DFT results

r2SCAN meta-GGA gives LuNi4Au (F-43m) an electronic DOS in a window of about ±0.2 eV centered on the Fermi energy of 0.923 states/eV per atom.
SCAN+rVV10 predicts that NiO (P4_2/mmc) has an electronic DOS in a window of about ±0.4 eV centered on the Fermi energy of 0.334 states/eV per atom.
r²SCAN+SOC gives Y2Fe2CSi2 (C2/m) an electronic DOS in a window of about ±0.2 eV centered on the Fermi energy of 0.430 states/eV per atom.
r2SCAN meta-GGA predicts that Na2SrPbBr6 (R3) (fixed Na2SrPbCl6 cell) (remark: without LO-TO splitting) has a highest optical phonon frequency at Γ of 232 cm^-1.
SCAN gives ScInN2 (P4/nmm) (ε_biax = -1.5% in the (001) plane) a computed energy band gap of 0.80 eV.
r2SCAN meta-GGA gives In2GeBr2I2 (C2/m) (remark: doubtful: it relaxed to a cell whose proportions differ from the given one's by over 8%) a wavenumber of the lowest-lying optical phonon at the Brillouin zone centre (negative if imaginary) of -87.83 cm^-1, an average ε∞ of 6.980 and a n∞ (orientational average) of 2.642.
HISS+SOC predicts that Sr2Se3 (I4_1md) has a V/N of 28.3 Å³/atom.
GW (G0W0 from PBEsol) gives TlCdRhCl6 (P312) (ε_biax = -0.5% in the (10-10) plane) a computed smallest direct gap of 3.339 eV.
GGA-PBEsol gives PdNiIn2 (Fm-3m) a ΔEf of -0.30 eV/atom.
HSE06 hybrid DFT gives ZrNbAs (I4/mmm) a C44 of 76.32 GPa and a Poisson's ratio νH in the Hill approximation of 0.336.
MACE-MPA-0 (machine-learned potential) gives CrGeF6 (R-3) a bulk modulus B of 23 GPa.
r2SCAN meta-GGA gives Ba3Lu4O9 (R32) (ε_biax = -2% in the (0001) plane) (remark: doubtful: two programs disagree under PBEsol) an energy relative to the unstrained structure of 11.11 meV per atom.
r2SCAN meta-GGA predicts that Hf4SnC2Se (P-6m2) has a ΔEf of -1.09 eV/atom.
HSE06 hybrid DFT gives PbTiAlSnO6 (Pm) (remark: doubtful: it includes the strain energy of another functional's geometry) an alloy formation enthalpy from the Amm2 parent compounds PbTi2SnO6 and PbAl2SnO6 of 84.80 meV per atom.
HSE06 hybrid DFT gives Ga3AlPAs3 (R3m) (ε_biax = -1.2% in the (11-20) plane) a computed smallest direct gap of 1.864 eV, an energy relative to the unstrained structure of 3.425 meV per atom and a mean in-plane stress (negative in compression) of -2.075 GPa.
HSE06 hybrid DFT predicts that LaGaSe2 (P2_1) (ε_biax = +2% in the (001) plane) has a computed smallest direct gap of 1.339 eV, an energy relative to the unstrained structure of 7.356 meV per atom and a mean in-plane stress (negative in compression) of 2.280 GPa.
r²SCAN+rVV10 gives Hf3TiSe5Te3 (P3m1) (at 8 GPa) a V/N of 22.6 Å³/atom.
HSE06 hybrid DFT predicts that MnNbPt2 (P4/mmm) has a wavenumber of the lowest-lying optical phonon at the Brillouin zone centre (negative if imaginary) of 93.20 cm^-1.
r2SCAN meta-GGA gives Rb2Li2ThO4 (C2/m) (+2.25% biaxial strain in the (010) plane) (remark: without LO-TO splitting) a highest optical phonon frequency at Γ of 557 cm^-1.
PET-OMat-S (machine-learned potential) predicts that Sn2In2Te5 (Cm) has a wavenumber of the lowest-lying optical phonon at the Brillouin zone centre (negative if imaginary) of -32.64 cm^-1.
MS2 gives Ta2Pb (I4/mmm) (ε_biax = -2.4% in the (110) plane) an electronic DOS in a window of about ±0.2 eV centered on the Fermi energy of 0.396 states/eV per atom, an average band velocity magnitude at EF of 5.301 10⁵ m/s, an energy relative to the unstrained structure of 24.86 meV per atom and a mean in-plane stress (negative in compression) of -9.010 GPa.
As measured, unstrained Al5C3N (P63mc) has a highest zone-centre phonon of 855 cm⁻¹ (powder, Raman backscattering). r2SCAN meta-GGA predicts that Al5C3N (P63mc) (+1.5% biaxial strain in the (10-10) plane) (remark: without LO-TO splitting) has a highest optical phonon frequency at Γ of 859 cm^-1.
HSE06 hybrid DFT gives HfNb3P4 (Pm-3m) a longitudinal wave velocity of the polycrystalline aggregate of 6.613 km s⁻¹, a vt (polycrystal) of 3.823 km s⁻¹ and an elastic Debye temperature θD of 497.8 K.
rVV10 predicts that ZrSn2Se6 (C2/m) has a wavenumber of the lowest-lying optical phonon at the Brillouin zone centre (negative if imaginary) of 17.71 cm^-1.
r2SCAN meta-GGA predicts that LiMn2IO6 (R3) has a net magnetic moment μ of 0.20 μ_B/atom.
GGA-PBEsol gives Ba2Lu2Ag2SeS5 (Cm) an average electron effective mass of 0.42 m0.
In experiments on unstrained ZnO (P63mc), the volume is 11.90 Å³/atom (293 K, diffraction). HSE06 hybrid DFT predicts that ZnO (P3m1) (ε_biax = +1.2% in the (0001) plane) has a V/N of 12.1 Å³/atom.
GGA-PBEsol gives Cd5STe4 (I-4) (+3.38% [001]/[110] shear strain) a wavenumber of the lowest-lying optical phonon at the Brillouin zone centre (negative if imaginary) of 40.51 cm^-1.
GFN1-xTB (tight binding) gives GaAl2BAs4 (P3m1) a V/N of 20.0 Å³/atom.
HSE06 hybrid DFT predicts that Hf2ZrCo3Zn3In3 (Imm2) has a computed energy band gap of 0.16 eV.
MACE-MPA-0 (machine-learned potential) gives Rb2BaPtO4 (I-4m2) a ΔEf of -1.53 eV/atom.
GGA-PBEsol gives BaCF (C2/m) (ε_biax = -1.2% in the (001) plane) an energy relative to the unstrained structure of 1.578 meV per atom and a mean in-plane stress (negative in compression) of -1.028 GPa.